Calculated properties

At the DFT-r2SCAN level, the Zr2N2O (1 0 0) surface [I4/mmm] (10.0 Å thick film) shows a calculated bandgap of 2.41 eV.
According to DFT-HSE06, the (100) surface of AgPb2ClBr4 [C2/m] (5.9 Å film) has a calculated bandgap of 3.05 eV.
According to DFT-HSE06, the NaBeP (11-20) surface [P-6m2] (9.1 Å thick film) has a calculated bandgap of 1.19 eV.
When Cu2ZnI4 (I-42m) is measured, the band gap is 3.1 eV (film, optical absorption). At the DFT-PBEsol level, the (101) surface of Cu2ZnI4 [I-42m] (21.3 Å film) shows a calculated bandgap of 1.89 eV.
According to optB88-vdW, the Ir3Cu2 (0001) surface [R-3m] (10.7 Å thick film) has a calculated bandgap of 0.00 eV.
According to HISS+SOC, the K5AuP2 (11-20) surface [R-3m] (5.6 Å thick film) has a calculated bandgap of 0.28 eV.
At the HISS level, the In6P5As (1 0 0) surface [C2] (12.5 Å thick film) shows a calculated bandgap of 1.96 eV.
At the DFT-HSE06 level, La2Pd2Zn [C2/m] shows a calculated bandgap of 0.00 eV.
According to DFT-HSE06, KBiSeTe [R3m] has a calculated bandgap of 1.73 eV.
According to DFT-HSE06, the Hf3Si (1 1 1) surface [Pm-3m] (12.2 Å thick film) has a calculated bandgap of 0.00 eV.
At the DFT-r2SCAN level, a (10-10) film of Sc6MnAs2 (about 12 Å thick (on the ordered crystal's own axes), with Hf for the outermost Sc) shows a calculated bandgap of 0.00 eV.
At the sX-LDA level, CaAlAsO [P63mc] shows a calculated bandgap of 2.53 eV.
At the DFT-r2SCAN level, the Ti3PN (1 1 0) surface [Cmcm] (9.1 Å thick film) shows a calculated bandgap of 0.00 eV.
At the DFT (LDA) level, the LaScPd2 (1 1 0) surface [P4/mmm] (11.9 Å thick film) shows a calculated bandgap of 0.00 eV.
According to TASK, the CsTlTe (11-20) surface [P3m1] (9.9 Å thick film) has a calculated bandgap of 2.75 eV.
According to DFT-HSE06, the BaPdIn (0 1 0) surface [C2/m] (4.7 Å thick film) has a calculated bandgap of 0.00 eV.
According to r²SCAN+D3(BJ)-ATM, the Ti2Ru (0 1 0) surface [Cmcm] (13.2 Å thick film) has a calculated bandgap of 0.00 eV.
According to WC, KHBr2 [I4/mcm] has a calculated bandgap of 4.59 eV.
At the BEEF-vdW level, V7Si [I4/mmm] shows a calculated bandgap of 0.00 eV.
At the DFT-r2SCAN level, a (010) surface slab of Sc2ZrNiAu2Al3 (approximately 12 Å in thickness, {10-10}-oriented in the parent hexagonal frame, copper in place of the outermost gold) shows a calculated bandgap of 0.00 eV.
At the DFT-PBEsol level, a (001) surface slab of MnNi2 (parent-cubic {100} orientation, thickness of about 11 Å, with replacement of the outermost manganese by iron) shows a calculated bandgap of 0.00 eV.
According to DFT-HSE06, CaMgAuIn [C2/m] has a calculated bandgap of 0.00 eV.
According to DFT-HSE06, the NbCu2 (1 0 0) surface [I4/mmm] (6.8 Å thick film) has a calculated bandgap of 0.00 eV.
At the DFT-PBEsol level, TmFe2Si2 [I4/mmm] shows a calculated bandgap of 0.00 eV.
At the DFT-HSE06 level, a (101) film of PtIn2 (about 11 Å thick) shows a calculated bandgap of 0.00 eV.
At the DFT-r2SCAN level, the Pb3SeTe2 (1 0 0) surface [P4/nmm] (11.3 Å thick film) shows a calculated bandgap of 0.80 eV.
At the HSE03 level, a (110) surface slab of ZrNi2Ga (thickness: approx. 8 Å) shows a calculated bandgap of 0.00 eV.
As measured, bulk HfS2 (1T octahedral layered, P-3m1) has a band gap of 1.96 eV. At the HSE06+D3 level, a 2D sheet of hafnium disulphide [R-3m] (2-layer) shows a calculated bandgap of 1.99 eV.
At the ωB97X level, Ti4Fe3RuAl8 [P-43m] shows a calculated bandgap of 4.49 eV.
At the DFT-r2SCAN level, Zr3Pd4SbPAs2 [Fmm2] shows a calculated bandgap of 0.46 eV.
According to DFT-HSE06, CdZn4S4Se [I-4m2] has a calculated bandgap of 2.65 eV.
At the r²SCAN0 level, BaSr3Cu2Si4O14 [Cm] shows a calculated bandgap of 5.32 eV.